## MoTi (space group Fd-3m)
PET-OMat-S (machine-learned potential) results
volume: 16.0 Å³/atom

## epsilon-Ti2N (space group P42/mnm), +2.4% biaxial strain in the (100) plane
DFT (r2SCAN) results
volume: 12.6 Å³/atom
expt.: unstrained Ti2N (P42/mnm): volume = 12.37 Å³/atom (diffraction)

## PtSiZn2 (space group P63/mmc)
PET-OMat-S (machine-learned potential) results
volume: 15.5 Å³/atom

## Cd2Hg2S2Se3Zn (space group Cm), under biaxial strain of +1% in the (100) plane
hybrid DFT (HSE06) results
volume: 26.8 Å³/atom

## Ta3TiC2Ge2 (space group P3m1)
DFT (PBEsol) results
volume: 13.7 Å³/atom

## C2CoHf (space group P4/nmm)
MACE-MPA-0 (machine-learned potential) results
volume: 10.0 Å³/atom

## As3Mn4Ru8Sb (space group Pm-3m), -2.25% [001] uniaxial strain
PET-OMat-S (machine-learned potential) results
volume: 14.0 Å³/atom

## CCrFe2Sc (space group P4/mmm)
DFT (r2SCAN) results
remark: doubtful
volume: 12.4 Å³/atom

## Fe3Mo (space group P63/mmc)
DFT (r2SCAN) results
remark: doubtful: it relaxed to a cell whose proportions differ from the given one's by over 8%
volume: 12.5 Å³/atom

## C8H8ClNO6 (space group P-1), at 4 GPa
PET-MAD-S 1.6+D3(BJ) (machine-learned potential) results
volume: 8.4 Å³/atom
expt.: C8H8ClNO6 (P-1) at ambient pressure: volume = 10.37 Å³/atom (223 K, diffraction)

## AlCuPt2W2 (space group P21/m), under biaxial strain of -1% in the (001) plane
PET-OMAD-S (machine-learned potential) results
volume: 14.4 Å³/atom

## MoP (space group P-6m2), -1% biaxial strain in the (11-20) plane
hybrid DFT (HSE06) results
volume: 13.9 Å³/atom
expt.: unstrained MoP (P-6m2): volume = 14.35 Å³/atom (diffraction)

## C2N5Ti7 (space group C2/m), pressurized to 8 GPa
DFT (r2SCAN) results
volume: 9.4 Å³/atom

## Pb2Se3Sn4Te3 (space group P2/m), pressurized to 2 GPa
DFT (r2SCAN) results
volume: 29.4 Å³/atom

## Ta3Zr2Fe2 (space group C2/m)
PET-OMAD-S (machine-learned potential) results
volume: 17.0 Å³/atom

## C4Si3Ti (space group Amm2)
MACE-MPA-0 (machine-learned potential) results
volume: 11.2 Å³/atom

## AuC2N3 (space group Cmcm)
DFT (r2SCAN) results
volume: 14.3 Å³/atom

## Au3Ga2Sr (space group P6/mmm)
DFT (r2SCAN) results
remark: doubtful
volume: 20.7 Å³/atom

## CuLaO3 (space group R-3c), under biaxial strain of +0.5% in the (0001) plane
SevenNet-0 (machine-learned potential) results
volume: 11.8 Å³/atom
expt.: unstrained CuLaO3 (R-3c): volume = 11.54 Å³/atom (diffraction)

## Al4RhScSn (space group P4/mmm)
hybrid DFT (HSE06) results
volume: 17.8 Å³/atom

## zinc carbodiimide (space group P63/mmc)
PET-OMat-S (machine-learned potential) results
volume: 11.0 Å³/atom
expt.: ZnCN2 (I-42d): volume = 13.16 Å³/atom (293 K, diffraction)

## GaYZn (space group Imm2), -2% [001] uniaxial strain
CHGNet 0.3.0 (machine-learned potential) results
volume: 20.2 Å³/atom

## Ag6AsPS6 (space group R3), pressurized to 1 GPa
PET-MAD-S 1.6 (machine-learned potential) results
volume: 20.8 Å³/atom

## BaNiS3 (space group P63/mmc)
PET-OMat-S (machine-learned potential) results
volume: 21.9 Å³/atom